{"formula": "Zr4CN3", "sg": "Pm-3m, No. 221", "xc": "r2SCAN", "computed bandgap [eV]": 0.0}
{"formula": "HoHCl2", "sg": "P63/mmc", "xc": "HSE06", "remark": "4f levels left out", "computed direct band gap [eV]": 5.40}
{"formula": "CsKZn2As2", "sg": "P-3m1", "case": "(0001) surface", "xc": "r2SCAN+rVV10", "remark": "may be polar", "surface energy γ [J/m^2]": 0.9}
{"formula": "La3Ga5O12", "sg": "C2", "xc": "HSE06", "magnetic moment per atom [Bohr magnetons per atom]": 0.0}
{"formula": "TiO2(B)", "xc": "r2SCAN", "volume [Å³/atom]": 12, "experiment": "TiO2 (P42/mnm): volume = 10.39 Å³/atom (diffraction)"}
{"formula": "Zr4Tm10O23", "sg": "Amm2, No. 38", "xc": "r2SCAN0", "remark": "without LO-TO splitting", "ω_max(Γ) [1/cm]": 743}
{"formula": "GaTi3Ge3TaO16", "sg": "Cmmm, No. 65", "xc": "r2SCAN", "shear modulus μ [GPa]": 126, "Young's modulus (Y) [GPa]": 322}
{"formula": "wurtzite BAs", "sg": "P63mc", "case": "temperature: 300, carriers: holes, doping: 19", "xc": "r2SCAN", "fraction of hole scattering due to polar phonons in the pure crystal at 300 K [%]": 13, "polar optical phonon scattering rate of holes in the pure crystal at 300 K [per ps]": 0.1, "deformation potential constant for holes [eV]": 3.3, "ε∞ used in AMSET": 9.1, "εs (AMSET input)": 9.2}
{"formula": "L12 Al3Ti (221)", "sg": "Pm-3m, No. 221", "xc": "r2SCAN", "surface energy γ [J/m^2]": 1.4}
{"formula": "Nb3ScO6", "sg": "P-62m, No. 189", "xc": "r2SCANh", "formation energy from the elements [eV/atom]": -3.0}
{"formula": "Al12Ga12Os7", "sg": "Pm-3, No. 200", "xc": "r2SCAN", "formation energy from the elements [eV/atom]": -0.3}
{"formula": "CdZnS4", "sg": "P21/c", "xc": "HSEsol", "computed bandgap [eV]": 2.3}